Simulation summary

Experimentally, unstrained TiO2 (brookite, Pbca) has a band gap of 3.3 eV (approximate value).
Task: estimate the r2SCAN result for brookite TiO2 (Pbca) (+3.38% shear strain between [001] and [010]).
Answer: computed band gap 2.7 eV

Task: estimate the HISS+SOC result for AuCoO2 (P6_3/mmc) (-2.25% [0001] uniaxial strain, lateral dimensions fixed).
Answer: computed band gap 1.7 eV

In the lab, unstrained PbHfO3 (perovskite, Pbam) shows a band gap of 3.4 eV (optical measurement).
Q: What does PBE0 give for PbHfO3 (Ima2) (+4.5% shear deformation between [001] and [010])?
A: The computed band gap is 3.8 eV.

Q: What does DD-r2SCANH give for LiAgScAlS4 (I-4)?
A: The computed band gap is 4.1 eV.

Task: estimate the revTPSS result for Li4OBr2 (I4/mmm).
Answer: computed band gap 5.0 eV

Q: What does HSE06 give for MoRuCoSi3 (Pmm2)?
A: The computed band gap is 0.0 eV.

Task: estimate the rev-vdW-DF2 result for In7GaTe3Se5 (P3m1) ((0001) in-plane biaxial strain of -1.5%) (remark: doubtful: the gap is so narrow that the bands may be crossed or inverted).
Answer: computed band gap 0.1 eV

Q: What does HSE06 give for IrFe8 (I4/mmm) (remark: doubtful: it relaxed to a cell whose proportions differ from the given one's by over 8%)?
A: The computed band gap is 0.0 eV.